[r²SCAN] Bi2WO6 [No. 41] (remark: without LO-TO splitting): highest zone-center phonon frequency = 990 cm⁻¹ [lab value: Bi2WO6 (orthorhombic Aurivillius, Pca21): highest zone-centre phonon = 816 cm⁻¹ (powder, 300 K, Raman)]
[r²SCAN] CsLaO2 [No. 166] (remark: without LO-TO splitting): highest zone-center phonon frequency = 415 cm⁻¹
[r2SCAN+D4] Bi2OS2 [No. 129] (remark: without LO-TO splitting): highest zone-center phonon frequency = 483 cm⁻¹
[r2SCAN+rVV10] Li2Mg5Ge2Te8 [No. 164] (remark: without LO-TO splitting): highest zone-center phonon frequency = 353 cm⁻¹